Calculated properties

SevenNet-0 (machine-learned potential) run on TiCoCu (space group Cmcm) (remark: doubtful: it relaxed to a cell whose proportions differ from the given one's by over 8%) finished: V/N = 12.6 A^3/atom
DFT-PBEsol run on SrEu2Bi2 (space group P-3m1) finished: V/N = 36.6 A^3/atom
DFT (LDA) run on ZrPt2Ga (space group P63/mmc) finished: V/N = 16.6 A^3/atom
DFT-PBEsol run on Cd4SeTe3 (space group P3m1) finished: V/N = 32.4 A^3/atom
DFT-r2SCAN run on Ta2Rh2Cu2Ni3Pt3 (space group R3m), 2 + 2 superlattice finished: V/N = 13.9 A^3/atom
DFT-r2SCAN run on CaLaCuSe3 (space group P21/m) finished: V/N = 26.1 A^3/atom
PET-OMat-S (machine-learned potential) run on ScTiGe (space group P4/nmm) finished: V/N = 18.7 A^3/atom
DFT-r2SCAN run on anti-ThCr2Si2-type Gd2BiO2 finished: V/N = 20.8 A^3/atom
DFT-PBEsol run on CoNi3Se4 (space group P-43m) finished: V/N = 17.7 A^3/atom
MACE-MPA-0 (machine-learned potential) run on Ni (space group Fm-3m) finished: V/N = 10.9 A^3/atom; vs measured: volume 10.94 Å³/atom (293 K, diffraction)
DFT-PBEsol run on HfZrC2 (space group P63/mmc) finished: V/N = 12.5 A^3/atom
PET-OMat-S (machine-learned potential) run on Ba2CuAgSb2 (space group P-3m1), 2 + 2 superlattice finished: V/N = 31.1 A^3/atom
DFT-r2SCAN run on ZrTiSi4 (space group C2/m), 2 + 2 superlattice finished: V/N = 15.5 A^3/atom
DFT-r2SCAN run on Mo4Rh2CoNi (space group Pmm2), 1 + 1 superlattice finished: V/N = 13.7 A^3/atom
DFT-PBEsol run on YScAu2Cd2 (space group P4/mmm), 1 + 1 superlattice finished: V/N = 20.3 A^3/atom
MACE-MPA-0+D3(BJ) (machine-learned potential) run on Ge2InGaBi2Se2 (space group P3m1), 1 + 1 superlattice finished: V/N = 28.9 A^3/atom